Simulation summary

Q: What does WC give for Nb?
A: The DOS within ~0.2 eV of E_F is 1.505 states/eV per atom, the Fermi-surface average of v_F is 5.641 10⁵ m/s, the directionally averaged bare plasma frequency is 9.368 eV and the mean ρ_0 × λ over crystal directions is 3.854 10⁻¹⁶ Ω m².
Measurements on it find a plasma energy of 7.21 eV (from infrared Drude fit, optical) and a product of resistivity and mean free path of 3.7 10⁻¹⁶ Ω m² (the empirical constant of Goodman and Kuhn).

Q: What does Stillinger-Weber (force field) give for Cd4SeTe3 in Cm (+2.4% biaxial strain in the (100) plane, other dimensions held)?
A: The elastic strain energy is 12.02 meV atom⁻¹ and the mean in-plane stress σ_∥ (positive = tensile) is 2.384 GPa.

Q: What does PET-OMat-S (machine-learned potential) give for InSc3N4 in C2/m?
A: The volume per atom is 11.9 Å³/atom.

Task: estimate the DFT (PBE) result for AlGa5As6 in P3m1 (under uniaxial strain of -0.8% in the [1-100] direction).
Answer: m_e* 0.02 m₀

Q: What does hybrid DFT (HSE06) give for ZnHgSSe in P3m1?
A: The theoretical minimum direct band gap is 0.851 eV.

Task: estimate the SevenNet-l3i5+D3(BJ) (machine-learned potential) result for PbCs2Cl3I3 in R3m.
Answer: bulk modulus 13 GPa

Q: What does DFT (LDA) give for SrIn2Al2 in Imm2?
A: The volume per atom is 23.9 Å³/atom.

Task: estimate the PET-OMAD-S (machine-learned potential) result for KRbBrI in P4/mmm (remark: without LO-TO splitting).
Answer: highest-frequency Γ mode without LO–TO splitting 108 cm^-1

Q: What does DFT (LDA) give for Ga3Al4As7 in R3m (R3m ordering, 43% unlike pairs) (remark: doubtful: it includes the strain energy of another functional's geometry)?
A: The relative energy vs. the R3m ordering with 14% heteroatomic pairs is 1.621 meV atom⁻¹.

Task: estimate the DFT (PBE) result for Cu3Ag3N2 in P-4m2 (under uniaxial strain of +0.75% in the [110] direction).
Answer: average lateral strain -0.311 %

Task: estimate the optB88-vdW result for ReMo3Se8 in Pmm2.
Answer: ΔE_f -0.51 eV/atom

Task: estimate the DFT (PBE) result for Ge4SSeTe2 in Pm (under +1.12% shear between [100] and [010]) (remark: doubtful: the gap is so narrow that the bands may be inverted).
Answer: direction-averaged hole mass m_h (harmonic mean) 0.194 m₀

Q: What does SevenNet-l3i5 (machine-learned potential) give for Ga5PAs2Sb2 in Imm2?
A: The ΔE_f is -0.26 eV/atom.

Task: estimate the DFT (PBE) result for SnPbSSe in Pmm2 (-2.25% biaxial strain in (001), no Poisson relaxation).
Answer: elastic strain energy 11.00 meV atom⁻¹ and mean in-plane stress σ_∥ (positive = tensile) -2.768 GPa

Q: What does DFT (r2SCAN) give for Co2PtMn in P4mm?
A: The DOS within ~0.2 eV of E_F is 0.679 states/eV per atom, the spin polarisation near the Fermi level is -27.95 % and the maximum site-projected spin moment is 3.561 μB.

Q: What does PBE+D3(BJ) give for Ga2SeS in P3m1 (-4.5% isotropic strain within the (0001) plane)?
A: The elastic strain energy is 40.52 meV atom⁻¹ and the mean in-plane stress σ_∥ (positive = tensile) is -6.577 GPa.

Task: estimate the DFT (PBEsol) result for MnCo2Ge in Fm-3m.
Answer: magnetic moment per atom 1.25 Bohr magnetons per atom
As measured, MnCo2Ge (Fm-3m) has a saturation moment per atom of 1.28 μB.

Q: What does SevenNet-0 (machine-learned potential) give for MgYAuPb in F-43m (-1% biaxial strain in the (001) plane) (remark: without LO-TO splitting)?
A: The highest-frequency Γ mode without LO–TO splitting is 174 cm^-1.

Q: What does r2SCAN+D3(BJ) give for PbSnGe2 in Cm (remark: doubtful: it includes the strain energy of another functional's geometry)?
A: The ΔE_f is 0.16 eV/atom.

Task: estimate the DFT (PBEsol) result for In3GaSbBi3 in Pmm2 (-0.5% uniaxial strain along [100]) (remark: doubtful).
Answer: DOS within ~0.2 eV of E_F 0.298 states/eV per atom

Q: What does DFT (LDA) give for Li3PS2Se2 in P-421m (Cmm2 ordering, 29% unlike pairs) (remark: doubtful: the cells may differ in a second way, such as a distortion that only some of them made, so their differences needn't come from the stated change)?
A: The energy relative to the Fmm2 ordering is -3.497 meV atom⁻¹.

Q: What does DFT (PBE) give for Al2TaNbO8 in Cm (+1.2% biaxial strain in the (010) plane)?
A: The theoretical minimum direct band gap is 3.867 eV.

Task: estimate the PBE+D4 result for Ga2AlIn3P6 in P31m.
Answer: m_e* 0.12 m₀

Q: What does r2SCAN+D4 give for a 2D sheet of In4TeSeS2 (remark: doubtful)?
A: The electron affinity is 4.06 eV.